DFT results

Q: What does an optimally tuned hybrid with spin-orbit coupling give for Al2ZnGeN4 [No. 121]?
A: The calculated band gap is 4.7 eV.

Q: What does r2SCAN meta-GGA give for Na2TiF6 (sodium hexafluorotitanate) [No. 146]?
A: The volume is 14 Å³/atom.
In experiments on Na2TiF6 (P-3m1), the volume is 13.93 Å³/atom (diffraction).

Q: What does r2SCAN meta-GGA give for NiHfSi [No. 189]?
A: The free path beyond which half of the heat is carried at 300 K by the Boltzmann equation in r2SCAN is 31.1 nm and the share of the heat-carrying phonons' scattering that is by four-phonon collisions at 300 K by the Boltzmann equation in r2SCAN is 5.5 %.

Q: What does a learned potential, harmonic, on a structure that the potential relaxed and DFT didn't give for V2Mo3O14 [Pmn21]?
A: The lowest optical phonon at Γ (negative if imaginary) by a learned potential is -27 cm⁻¹, the highest phonon at Γ without the LO shift by a learned potential is 991 cm⁻¹, the lowest phonon among the waves that double the cell (negative if imaginary) by a learned potential is -73 cm⁻¹, the most imaginary phonon (negative, or 0 if there is none) by a learned potential is -73 cm⁻¹ and the top of the phonon spectrum by a learned potential is 1060 cm⁻¹.